Simulation summary

Experimentally, C16H11N3 (P-1) has a volume of 9.89 Å³/atom (293 K, diffraction).
Task: estimate the HSE06+D3 result for C16H11N3 (space group P-1).
Answer: cell volume per atom 9.8 Å^3/atom